Simulation summary

## LuRh3B2 (space group P6/mmm, No. 191), wavelength: 633, thickness: 10
r2SCAN+rVV10, for the best-conducting or the mean polarisation results
energy of the lowest plasmon for the best-conducting or the mean polarisation: 13.05 eV

## SrNb2O5 (space group I41/amd, No. 141), wavelength: 633, thickness: 10
PBEsol results
least plasma energy over polarisations: 1.77 eV
ratio of the second-greatest to the greatest of the three principal plasma energies: 1
width of the clear window above the lowest plasmon: 1.42 eV
reflectance at 633 nm: 57 %
plasmonic quality −ε1/ε2 at 633 nm: 0.17
lightness L*: 54

## barium tellurite (BaTeO3) (space group R3m, No. 160)
r2SCAN results
remark: without LO-TO splitting
highest zone-center phonon frequency: 611 cm⁻¹
experimental value: BaTeO3 (P21/m): highest zone-centre phonon = 750 cm⁻¹ (infrared absorption)

## Ba(OH)F (space group Imm2)
r2SCAN results
electronic permittivity by r2SCAN: 2.53

## NaBP2O7 (space group Cmce, No. 64)
r2SCAN+rVV10 results
volume: 14.1 Å³ per atom

## anticotunnite lithium sulfide
r2SCAN results
calculated least direct gap: 4.76 eV

## YRhGeH (space group P4/nmm, No. 129)
r2SCAN results
volume: 15.0 Å³ per atom

## RbIn4 (space group I4/mmm)
r2SCAN results
plasma energy in r2SCAN: 4.58 eV
resistivity at 300 K of a square wire 8 nm wide in r2SCAN: 38.4 μΩ cm
phonon-limited resistivity at 77 K by Ziman's formula in r2SCAN: 5.13 μΩ cm
rise of the phonon-limited resistivity with temperature at 300 K in r2SCAN: 0.34 % per K
Drude lifetime of the electrons at 300 K: 10.1 fs
ratio of the highest to the lowest resistivity by direction in r2SCAN: 3.53

## LiCaPb (space group P-6m2, No. 187)
phonons alone in r2SCAN, at 300 K results
mean free path of electrons at 300 K in r2SCAN: 8.1 nm

## CaMgCd4Sb4 (space group P-3m1, No. 164)
r2SCAN+rVV10 results
calculated band gap: 0.00 eV

## olivine-type LiInSiO4
HSE06 results
calculated band gap: 5.15 eV

## Ca4Ga2N3H (space group P4mm)
r2SCAN+rVV10 results
width of the hyperbolic range of photon energy: 0.91 eV
chroma C*: 7
lightness L*: 55
redness a*: 7
yellowness b*: -1
least plasma energy over polarisations: 0.22 eV

## CaCdSn2O6 (space group R3, No. 146)
HSE06 results
calculated least direct gap: 3.19 eV
density: 6.19 g/cm³
energy above competing phases: 59 meV/atom

## Cs2RbSbO3 (space group P213, No. 198), temperature: 300
Boltzmann equation in PBEsol results
mean lattice thermal conductivity at 300 K by the Boltzmann equation in PBEsol: 0.50 W/(m K)
lattice thermal conductivity in its worst direction at 300 K by the Boltzmann equation in PBEsol: 0.50 W/(m K)
ratio of the best direction's lattice thermal conductivity to the worst's at 300 K by the Boltzmann equation in PBEsol: 1.00
mean width of the phonons, as a share of their frequency, at 300 K by the Boltzmann equation in PBEsol: 7.6 %
share of the lattice thermal conductivity that is tunnelling between modes at 300 K by the Boltzmann equation in PBEsol: 37 %

## 3R-LaCuO2, temperature: 300
Boltzmann equation in PET-MAD (on a structure that the potential relaxed and DFT didn't) results
lattice thermal conductivity in its worst direction at 300 K by the Boltzmann equation in a learned potential: 13.4 W/(m K)
mean lattice thermal conductivity with one isotope of each element at 300 K by the Boltzmann equation in a learned potential: 14.10 W/(m K)
mean width of the phonons, as a share of their frequency, at 300 K by the Boltzmann equation in a learned potential: 2.7 %
free path beyond which half of the heat is carried at 300 K by the Boltzmann equation in a learned potential: 133.8 nm

## CaTi3N4 (space group R-3m, No. 166)
r2SCAN results
density: 4.78 g/cm³
energy above competing phases: 13 meV/atom
cohesive energy: 6.19 eV/atom
states at Fermi level: 0.26 per eV per atom

## K2Cd(SeO3)2 (space group R-3m)
r2SCAN with independent particles and HSE06's gap, where absorption reaches 1 per μm results
remark: by direct transitions alone, 0.21 eV above the indirect gap
photon energy at which absorption reaches 1 per μm: 5.68 eV

## zirconium tetrachloride (ZrCl4) (space group C2/m, No. 12)
r2SCAN+D4 results
formation energy: -2.13 eV per atom
experimental value: ZrCl4 (P2/c): formation enthalpy = -980.5 kJ/mol, or -2.032 eV/atom (single crystal, 298 K)

## Yb2Y2Sb3 (space group I213, No. 199)
a learned potential, Reuss's bound at 300 K, on a structure that the potential relaxed and DFT didn't results
Reuss bulk modulus at 300 K by a learned potential: 54.8 GPa

## defect chalcopyrite cadmium thiogallate
r2SCAN results
volume: 22.9 Å³ per atom
experimental value: volume = 22.37 Å³/atom (diffraction)

## cesium hexabromoselenate (Cs2SeBr6) (space group Fm-3m, No. 225)
r2SCAN+rVV10 results
volume: 33.8 Å³ per atom

## LiZr3P4 (space group I4/mmm)
isotropic Eliashberg theory in PBEsol results
superconducting temperature by isotropic Eliashberg theory: 0.1 K

## HgGa2Te2Cl4 (space group P2/m, No. 10)
optB86b-vdW results
density: 4.55 g/cm³

## NaCuH3 (space group Pm-3m, No. 221)
PBEsol results
volume: 8.3 Å³ per atom